Computed values

[HSE06+D3] γ-gallium selenide: volume per atom = 25.0 Å³/atom; vs measured: GaSe (P63/mmc): volume 24.24 Å³/atom (diffraction)